Computed values

compound; space group; case; functional; result; expt.
Sr2N; R-3m; uniaxial [0001] strain of +0.8%; PET-OMAD-S (machine-learned potential); mean atomic volume 30.7 Å3/atom; -
hexagonal diamond Si; P63/mmc; +0.5% uniaxial strain along [1-100]; PBEsol; mean atomic volume 20.1 Å3/atom; unstrained Si (Fd-3m): volume = 20.02 Å³/atom (diffraction)
PbFe2GeI2; -; nanosheet; SevenNet-l3i5 (machine-learned potential); formation energy from the elements 0.11 eV/atom; -
Ga4O; P-43m; -; LDA; mean atomic volume 16.4 Å3/atom; -
ordered In0.75Ga0.25Te; I422; -1.5% (110) biaxial strain; PBEsol; computed energy gap 0.00 eV; -
ordered Hf0.5Ti0.5MoSi4; Pm; -0.8% (100) biaxial strain; SevenNet-l3i5 (machine-learned potential); "energy difference ΔE with respect to the unstrained lattice 0.856 meV per atom; average of the two in-plane principal stresses (tension taken as positive) -1.159 GPa"; -
half-Heusler TiPtGe; F-43m; +0.5% biaxial strain in the (111) plane; LDA; computed E_g^dir 1.748 eV; -
wurtzite LiBr; P63mc; uniaxial [1-100] strain of -3%; PBEsol; "energy difference ΔE with respect to the unstrained lattice 1.156 meV per atom; uniaxial stress (tension positive) -0.461 GPa"; -